DFT (r2SCAN) run on chalcopyrite Sb2SnZn, (110) slab, slab thickness = 6.7 Å finished: E_vac − EF = 4.75 eV
HSE06@PBE run on ordered GaTe0.5Se0.25S0.25 in P3m1, no. 156 finished: calculated largest eigenvalue gap in the neighborhood of the Fermi level = 0.884 eV, calculated HOMO-LUMO energy gap ΔEHL = 0.884 eV
DFT-PBEsol run on ordered In0.2Al0.8P0.6As0.4 in Imm2, no. 44 finished: lowest Γ-point phonon frequency excluding acoustic modes (imaginary reported as negative) = 57.00 cm⁻¹
DFT-PBE run on CdMoO6Te in P-421m, no. 113 finished: calculated direct band gap = 3.240 eV; vs observed: band gap 3.59 eV (tetragonal)
DFT-PBE run on ordered Hf0.5Zr0.5O2 in I41/a, no. 88, (110) slab, slab thickness = 7.2 Å finished: specific surface energy = 0.91 J/m2
DFT-PBEsol run on Au3In in Pmmn, no. 59, neutral missing In atom (v_In), gold-rich, 32 atoms/cell finished: defect formation enthalpy ΔHf = 0.84 eV
DFT-PBEsol run on NZr in P-3m1, no. 164, O dopant on a N site (O_N), site fraction 1/18 finished: lattice parameter along the a axis = 3.157 Å, c = 5.675 Å, mean dopant–neighbour distance over the 6 closest atoms = 2.348 Å, relative change in mean atomic volume = -0.119 %
DFT (LDA) run on HfO2 in P21212, no. 18, (010) slab, slab thickness = 7.7 Å finished: conduction band minimum below the vacuum level = 2.07 eV; vs observed: HfO2 (phase not stated): electron affinity 2.5 eV
DFT-PBE run on BaSrCa2Nb4O12 in I4mm finished: mass per unit volume = 5.346 g/cc, mean NN distance = 2.158 Å, lattice parameter along the a axis = 8.150 Å, c = 8.124 Å, average distance d_avg from Ba to the 12 nearest atoms = 2.905 Å, average distance d_avg from Sr to the 12 nearest atoms = 2.873 Å
DFT-PBEsol run on As2BiGa2In in P3m1, no. 156, (11-20) slab, slab thickness = 4.3 Å finished: conduction band minimum below the vacuum level = 3.69 eV
PET-OMat-S (machine-learned potential) run on ordered CdS0.5Se0.5 in P3m1, no. 156, Sb dopant on a S site (Sb_S), site fraction 1/9 finished: substitution energy E_sub = 2.02 eV
DFT-PBEsol run on wurtzite ZnSe in P63mc, S substituting for Se, 1 in 18 finished: lattice parameter along the a axis = 3.971 Å, c = 6.524 Å, mean dopant–neighbour distance over the 4 closest atoms = 2.347 Å, relative change in mean atomic volume = -0.844 %
PET-OMAD-S (machine-learned potential) run on Ag2Sc in I4/mmm, no. 139, (110) slab, slab thickness = 12.6 Å finished: specific surface energy = 1.20 J/m2
HSE06@PBE run on Sn3Ge3N8 in P-6 finished: calculated largest eigenvalue gap in the neighborhood of the Fermi level = 1.726 eV, calculated HOMO-LUMO energy gap ΔEHL = 1.726 eV
optB88-vdW run on ClFLi2 in P3m1, no. 156, (11-20) slab, slab thickness = 14.2 Å finished: conduction band minimum below the vacuum level = 2.17 eV
DFT-PBEsol run on Na3Sb in Cmcm, neutral Sb vacancy, under -1.2% of biaxial strain in the (11-20) plane, 32-atom cell (remark: doubtful: the moment doesn't fit the electron count, so bands are partly filled on this k-mesh) finished: total magnetic moment per cell = 0.747 μ_B, largest atomic spin magnetic moment = 0.011 μ_B
PBE+D3(BJ) run on α-quartz GeO2 in P3121, no. 152, (0001) slab, slab thickness = 9.6 Å finished: conduction band minimum below the vacuum level = 4.98 eV
hybrid DFT (HSE06) run on B20 RuGe in P213, (001) surface, 7.3 Å film finished: E_vac − EF = 4.66 eV
DFT-PBEsol run on Fe in Fm-3m, no. 225, (001) slab, slab thickness = 11.9 Å (remark: doubtful) finished: specific surface energy = 3.81 J/m2; vs observed: Fe (phase not stated): mean surface energy 1.95 J/m² (solid-vapor surface)
DFT-PBE run on C2HgPbTi4 in P-6m2, no. 187, Bi dopant on a Pb site (Bi_Pb), site fraction 1/4 finished: D(E) averaged from about 0.4 eV below to about 0.4 eV above EF = 0.531 states/eV per atom
DFT (LDA) run on RhPtAl2 in P4/mmm, (110) surface, 8.8 Å film finished: D(E) averaged from about 0.2 eV below to about 0.2 eV above EF = 0.298 states/eV per atom
r2SCAN+rVV10 run on ordered Ta0.5Nb0.5VSe5 in Cm, no. 8 (remark: doubtful: it includes the strain energy of another functional's geometry) finished: formation energy from the elements = -0.50 eV/atom
PBE+D3(BJ) run on HfPt3Se8 in P2/m, no. 10 finished: average spacing between neighboring layers = 5.489 Å
HSE06@PBE run on ordered W0.5Mo0.5Se2 in P-6m2, no. 187, neutral missing Se atom (v_Se) (next to 3 Mo), supercell size: 24 atoms finished: calculated largest eigenvalue gap in the neighborhood of the Fermi level = 0.735 eV, calculated HOMO-LUMO energy gap ΔEHL = 0.735 eV; vs observed: W0.5Mo0.5Se2 (monolayer, P63/mmc): optical gap 1.57 eV (monolayer, 300 K, photoluminescence)